DFT (r2SCAN) predicts that In6AlAsSb6 (Imm2) has a highest zone-centre vibration of the computed cell of 302.6 cm⁻¹.

DFT (PBEsol) gives In2Al2NAs3 (P3m1) (on the lattice of In2Al2NP3) a lowest optical phonon at the zone centre (negative if imaginary) of 27.19 cm⁻¹.

DFT (r2SCAN) predicts that ZrScAu2 (P4mm) has a density of states within about 0.4 eV of the Fermi level of 0.877 states/eV per atom and a highest zone-centre vibration of the computed cell of 233.9 cm⁻¹.

vdW-DF2 predicts that B19 WIr (under biaxial strain of -0.75% in the (010) plane) has a density of states within about 0.2 eV of the Fermi level of 0.699 states/eV per atom, a mean Fermi velocity of 5.338 10⁵ m/s, an energy relative to the unstrained cell of 3.495 meV/atom and a mean in-plane stress, positive in tension of -4.610 GPa.

TPSSh gives Cu3VSe3Te (R3m) a calculated smallest direct gap of 1.788 eV.

DFT (r2SCAN) gives YPd2In (Fm-3m) a lattice constant a of 6.751 Å, a density of 8.993 g/cm³ and a mean distance to the nearest neighbour of 2.923 Å.

DFT (PBEsol) predicts that InAl2N3 (P-3m1) (at a pressure of 3 GPa) has a volume of 10 Å³/atom.

DFT (PBEsol) gives PrIrPt (Imma) (uniaxial strain ε = -3% along [100]) (remark: doubtful) a volume of 18 Å³/atom.

DFT (PBEsol) gives Ti2Cu4Ni2B (I4/mmm) a lowest optical phonon at the zone centre (negative if imaginary) of -51.79 cm⁻¹.

PET-OMAD-S (machine-learned potential) gives Pb3SeTe2 (P-3m1) a bulk modulus of 43 GPa.

DFT (PBEsol) gives SrGeP2O8 (C2/m) (uniaxial strain ε = +1% along [010]) a lowest optical phonon at the zone centre (negative if imaginary) of 36.72 cm⁻¹, a mean electronic relative permittivity of 3.023 and a long-wavelength refractive index (mean over directions) of 1.739.

WC gives TlKCl2 (R-3m) a volume of 31 Å³/atom.

hybrid DFT (HSE06) predicts that B8 magnesium telluride (+1.5% (0001) biaxial strain, out-of-plane dimension fixed) has a calculated smallest direct gap of 2.361 eV. As measured, unstrained MgTe (F-43m) has a band gap of 3.5 eV (quoted in the Experimental column of Table 1).

DFT (r2SCAN) gives ordered PbSe0.8Te0.2 (C2/m) (remark: doubtful) an electron effective mass of 0.15 m_e.

DFT (r2SCAN) predicts that Ga3AlNAs3 (P3m1) has a density of states within about 0.2 eV of the Fermi level of 0.058 states/eV per atom.

DFT (r2SCAN) gives Sr2AuO2Cl (R-3m) a volume of 22 Å³/atom.